Simulation summary

At the r2SCAN level, TaB [Fm3̄m, #225] shows a V/N of 12.0 Å³/atom. In the lab, TaB (Cmcm) shows a volume of 11.21 Å³/atom (diffraction).
At the LDA level, ordered Hg₀.₅Zn₀.₅S [I4̄2d, #122] shows a V/N of 21.3 Å³/atom.
At the r2SCAN level, Sc₃Cu₃SiGe₂ [P6̄2m, #189] shows a V/N of 15.8 Å³/atom.
According to PET-OMat-S (machine-learned potential), SrCa₅Zn₆ [Cmmm, #65] has a V/N of 25.9 Å³/atom.
According to r2SCAN, Sr3Pt4Ge2 [C2/m] has a V/N of 23.3 Å³/atom.
At the r2SCAN level, cubic BaF₂ shows a V/N of 19.8 Å³/atom. In experiments on BaF2 (Fm-3m), the volume is 19.86 Å³/atom (diffraction).
At the r2SCAN+rVV10 level, BaMnPtO6 [P312] shows a V/N of 14.2 Å³/atom.
At the PBEsol level, Y4Ni6TlInGe8 [I-42m] shows a V/N of 16.9 Å³/atom.
At the r2SCANh level, CaMg2CdTeSe3 [Immm] shows a V/N of 24.3 Å³/atom.
According to r2SCAN, Pd₆CuGa₅ [P2/m, #10] has a V/N of 14.3 Å³/atom.
At the SevenNet-l3i5 (machine-learned potential) level, SrMn₂Ge₂ [Fmmm, #69] (remark: doubtful: it relaxed to a cell whose proportions differ from the given one's by over 8%) shows a V/N of 19.2 Å³/atom.
At the PBEsol level, Ba₂Sr₂N₂FBr [P2/m, #10] shows a V/N of 23.3 Å³/atom.
At the PBEsol level, NaIBr₂ [P6₃/mmc, #194] shows a V/N of 37.1 Å³/atom.
According to PET-OMat-S (machine-learned potential), ordered Zr₀.₅Ti₀.₅Si₂ [P1̄, #2] has a V/N of 15.7 Å³/atom.
At the PBEsol level, Ti₂Ni₃Cu₃ [R32, #155] shows a V/N of 12.0 Å³/atom.
At the HSE06 level, Ni4SnGeS8 [F-43m] shows a V/N of 17.3 Å³/atom.
At the r2SCAN level, A15 Cr₃Rh [Pm3̄n, #223] shows a V/N of 12.1 Å³/atom.
At the PBEsol level, Zr2In [C2/m] shows a V/N of 21.9 Å³/atom.
According to MACE-MPA-0+D3(BJ) (machine-learned potential), Sc4Se3Te3 [C2/m] has a V/N of 25.4 Å³/atom.
At the PBEsol level, Ti4AlCNO [Imm2] shows a V/N of 11.4 Å³/atom.
At the PBEsol level, Zn₄InPbSi₂As₈ [Amm2, #38] shows a V/N of 23.3 Å³/atom.
At the PBEsol level, Ba4AlIn3Sn4H4 [P3m1] shows a V/N of 24.9 Å³/atom.
At the GAM level, NaAg₃ZrSeS₃ [R3m, #160] shows a V/N of 28.2 Å³/atom.
At the PBEsol level, Sr₆MgAg [I4/mmm, #139] shows a V/N of 41.6 Å³/atom.
At the PBEsol level, Rb [I4/mmm] shows a V/N of 86.5 Å³/atom. Measurements on Rb (Im-3m) find a volume of 88.70 Å³/atom (90 K, diffraction).
According to PBEsol, Sc₆PtSe₂ [P6̄2m, #189] has a V/N of 19.5 Å³/atom.
At the MS0 level, Sc₂Pd₂Sn [P4/mbm, #127] shows a V/N of 18.9 Å³/atom.
At the PBEsol level, Rh₂₁Ni₂Pt [Immm, #71] shows a V/N of 13.4 Å³/atom.
According to rigid-ion Morse (force field), ordered Si₀.₅Ge₀.₅O₂ [Cmmm, #65] has a V/N of 8.9 Å³/atom.
According to PBEsol, ScSeS [P2₁, #4] has a V/N of 19.9 Å³/atom.
According to PET-MAD-S 1.6+D3(BJ) (machine-learned potential), WSSe [P6̄m2, #187] has a V/N of 19.3 Å³/atom.
At the r2SCAN+rVV10 level, SrNiGe2 [R-3m] shows a V/N of 20.0 Å³/atom.